DFT results

Compound  Symmetry  Method  Remark  Result  measured
Pr2SiO4(CN2)  P-1  hybrid DFT (HSE06)  4f levels left out  calculated smallest direct gap 5.16 eV  -
Sr4GeAs4  P-43n  hybrid DFT (HSE06)  -  calculated smallest direct gap 1.41 eV; calculated fundamental gap including spin–orbit effects 1.30 eV  -
monoclinic Gd2MoO6  -  hybrid DFT (HSE06)  -  calculated smallest direct gap 3.46 eV  band gap = 3.28 eV (powder, absorption edge from reflection spectrum)
Mg4TeS3  Pm-3m  hybrid DFT (HSE06)  -  calculated smallest direct gap 2.68 eV; calculated fundamental gap including spin–orbit effects 2.56 eV; volumetric mass density 3.36 g/cm^3; energy above the convex hull of competing phases 142 meV per atom  -